DFT results

DFT (r2SCAN) predicts that NaSrPd2H4 [P4/mmm] has an E_f of -0.45 eV atom⁻¹.
DFT (r2SCAN) predicts that shandite-type Rh3Pb2Se2 has an E_f of -0.39 eV atom⁻¹.
r2SCAN+rVV10 predicts that AgTaSe2 [P63mc] has an E_f of -0.59 eV atom⁻¹.
DFT (PBEsol) predicts that β-NiGa has an E_f of -0.41 eV atom⁻¹. In experiments on it, the formation enthalpy is -91 kJ/mol (B2).
DFT (r2SCAN) predicts that SrTeO3 [Cc] (no spin) has an E_f of -2.06 eV atom⁻¹.
DFT (r2SCAN) predicts that Li2CaSiO4 [I-42m] has an E_f of -2.91 eV atom⁻¹.
DFT (r2SCAN) gives Li5Sc3 [P4/mmm] an E_f of 0.06 eV atom⁻¹.
DFT (r2SCAN) predicts that Ni5PtSnTe2 [I4mm] has an E_f of -0.14 eV atom⁻¹.
r2SCAN+rVV10 predicts that Ir4PtBe7 [P4/mmm] has an E_f of -0.62 eV atom⁻¹.
r2SCAN+rVV10 predicts that BaGe [Cmcm] has an E_f of -0.74 eV atom⁻¹.
DFT (r2SCAN) gives KZnPO4 [P63] an E_f of -2.31 eV atom⁻¹.
DFT (r2SCAN) predicts that Tc5ZnGa3Si6 [C2] has an E_f of -0.49 eV atom⁻¹.
DFT (r2SCAN) gives Sr2AuH2I [P4mm] an E_f of -0.97 eV atom⁻¹.
DFT (r2SCAN) gives CdZn2O3 [Cmc21] an E_f of -1.49 eV atom⁻¹.
DFT (PBEsol) gives ThBeSi [P-6m2] an E_f of -0.65 eV atom⁻¹.
DFT (r2SCAN) predicts that RbTlO(CO3) [P-6] has an E_f of -1.37 eV atom⁻¹.
DFT (r2SCAN) predicts that MgZnTh2N4 [Pmc21] has an E_f of -1.29 eV atom⁻¹.
DFT (r2SCAN) gives B19 AuCd an E_f of -0.21 eV atom⁻¹. In experiments on AuCd (phase not stated), the formation enthalpy is -9.28 kcal/mol (298.15 K).
DFT (r2SCAN) predicts that FeRu4Os [P-6m2] has an E_f of 0.06 eV atom⁻¹.
DFT (r2SCAN) predicts that BaPbLaF7 [Cm] has an E_f of -3.80 eV atom⁻¹.
DFT (r2SCAN) predicts that PtAuGa4 [P4/mmm] has an E_f of -0.44 eV atom⁻¹.
DFT (r2SCAN) predicts that Sr3RhSi [P4/nmm] has an E_f of -0.49 eV atom⁻¹.
DFT (r2SCAN) gives Nb3SbS6 [Cm] an E_f of -1.08 eV atom⁻¹.
optB86b-vdW predicts that Bi2Ta3S6 [P63/mcm] has an E_f of -0.97 eV atom⁻¹.
DFT (r2SCAN) predicts that In3AsSe3 [R3m] has an E_f of -0.60 eV atom⁻¹.
DFT (r2SCAN) gives rock-salt SnTe [Fm-3m] an E_f of -0.27 eV atom⁻¹. When SnTe (Fm-3m) is measured, the formation enthalpy is -60.6 kJ/mol (give or take 0.043, at 298 K, by mass spectrometry of the vapour).
r2SCAN+rVV10 predicts that Mg3SnI6Cl2 [P-3m1] has an E_f of -1.23 eV atom⁻¹.
DFT (r2SCAN) gives KNb2O5 [Cmmm] an E_f of -2.76 eV atom⁻¹.
DFT (r2SCAN) gives VMoO5(OH) [P1] an E_f of -2.02 eV atom⁻¹.
r2SCAN+rVV10 gives CeCl2F6 [Imm2] an E_f of -2.35 eV atom⁻¹.
DFT (PBEsol) gives BaPt2Bi2 [I4/mmm] an E_f of -0.50 eV atom⁻¹.
DFT (r2SCAN) predicts that Y3Th [Pm-3m] has an E_f of 0.08 eV atom⁻¹.